Simulation summary

r²SCAN gives a sheet of WSe2 a theoretical smallest direct gap of 1.655 eV. GGA-PBE gives TiPtAl2 in Fm-3m a volume of 15 Å³ per atom. PET-OMat-S+D3(BJ) (machine-learned potential) predicts that Ga3AlIn2N6 in P31m (+1.5% strain applied along the [1-100] axis) has an energy relative to the unstrained cell of 2.059 meV/atom and a uniaxial stress, positive in tension of 3.399 GPa. PBEsol+D3(BJ)+SOC predicts that rock-salt HgS in Fm-3m (at 6 GPa) has a theoretical band gap of 0.0 eV. Experiment gives HgS (hexagonal, P3121) at ambient pressure a band gap of 2.0 eV (300 K). SevenNet-0 (machine-learned potential) gives Ni4SiGe3 in Pm (+0.5% strain applied along the [100] axis) a volume of 13 Å³ per atom. SCAN predicts that Ni4AuCuSn2 in Amm2 (remark: doubtful: it includes the strain energy of another functional's geometry) has a formation energy of 0.0 eV per atom. LDA gives MgC6 in P6/mmm (remark: doubtful: it includes the strain energy of another functional's geometry) a formation energy of 0.3 eV per atom. GGA-PBE predicts that CdMn3Te4 in R3m (+2.4% biaxial strain parallel to (0001)) has a largest spin moment on one atom of 4.375 μB, an energy relative to the unstrained cell of 7.351 meV/atom and a mean in-plane stress, positive in tension of 1.496 GPa. GGA-PBE gives HfWS8 in P422 a volume of 19 Å³ per atom. MACE-MPA-0 (machine-learned potential) gives Mn2Fe4CdPb in R-3m a bulk modulus of 110 GPa. GGA-PBE gives IrCo2Ni in P21/m a density of states within about 0.2 eV of the Fermi level of 1.250 states/eV per atom, a spin polarisation near the Fermi level of -21.53 % and a largest spin moment on one atom of 1.686 μB. r²SCAN predicts that simple cubic Sb (at 2 GPa) has a mean Fermi velocity of 16.81 10⁵ m/s. GGA-PBE predicts that Ce2Co2AlAs in P4mm has a theoretical band gap of 0.0 eV. LDA predicts that Ga6N2As3Sb in P3m1 has a formation energy of -0.1 eV per atom. GGA-PBE predicts that FePtCoNi in Pmmm has a formation energy of -0.1 eV per atom. r²SCAN gives Ca2HfO4 in Pbam a formation energy of -3.6 eV per atom. GGA-PBE gives L12 MnPt3 in Pm-3m a magnetic moment of 1.1 μB per atom. Experiment gives MnPt3 (Pm-3m) a saturation moment per atom of 1.01 μB. LDA predicts that CrFeB4 in P-6m2 (-2% uniaxial strain along [1-100]) has a density of states within about 0.2 eV of the Fermi level of 0.468 states/eV per atom. GGA-PBEsol gives SiCO4 in C2221 (-3.6% uniaxial strain along [001]) a lattice constant a of 6.299 Å, a lattice constant b of 6.295 Å, a lattice constant c of 6.013 Å, a density of 2.900 g/cm³, a mean distance to the nearest neighbour of 1.425 Å and a shortest distance from Si to its first shell of neighbours of 1.627 Å. PBE+D3(BJ) predicts that Sb2Te3 in R-3m (at 1.5 GPa) has a change in volume of -3.142 %. GGA-PBE gives TiMo in R-3m a volume of 16 Å³ per atom. PET-MAD-S 1.6 (machine-learned potential) predicts that Al2NP in P3m1 (on the lattice of Ga2NP) has a bulk modulus of 96 GPa. GGA-PBE gives corundum-type In2O3 in R-3c (-1.5% biaxial strain parallel to (0001)) a theoretical band gap of 1.2 eV. Experimentally, unstrained In2O3 (rhombohedral (corundum-type), from the matched diffraction card and hexagonal indexing, R-3c) has an optical gap of 3.08 eV (powder, UV-visible absorption). EAM (force field) gives C14 Laves phase TiFe2 in P63/mmc a volume of 13 Å³ per atom. When it is measured, the volume is 13.00 Å³/atom (diffraction). MACE-MPA-0 (machine-learned potential) predicts that Zn2Cd2SeTe3 in R3m (-2.4% biaxial strain parallel to (0001)) has an energy relative to the unstrained cell of 9.405 meV/atom and a mean in-plane stress, positive in tension of -2.054 GPa. GGA-PBE predicts that Ge2SiN4 in P2_1/m (-1.5% biaxial strain parallel to (001)) has a longest distance from Ge to its first shell of neighbours of 1.861 Å and a strain normal to the (001) plane of 1.101 %. GGA-PBE predicts that Ca5Cl2Br8 in P4/n (remark: doubtful) has an electron effective mass of 1.18 electron masses. HSE06@PBE gives NaBiZr2O6 in R3 (-2% biaxial strain parallel to (10-10)) a theoretical band gap of 4.3 eV. GGA-PBEsol predicts that Ba2TiSnO6 in P4mm (+1.5% uniaxial strain along [110]) has a lattice constant a of 5.749 Å, a lattice constant c of 4.116 Å, a density of 6.558 g/cm³, a mean distance to the nearest neighbour of 2.137 Å, a shortest distance from O to its first shell of neighbours of 1.819 Å and a longest distance from O to its first shell of neighbours of 2.107 Å. r²SCAN predicts that NbW2Ge3Si3 in I4mm (-2% biaxial strain parallel to (100)) (remark: doubtful) has an energy relative to the unstrained cell of 14.07 meV/atom. GGA-PBE gives Ni9Ga3C in P4/mmm (-1.5% biaxial strain in the (001) plane) a volume of 11 Å³ per atom. GW (G0W0@PBE) predicts that Bi3AsSe3 in R3m has a theoretical band gap of 1.7 eV.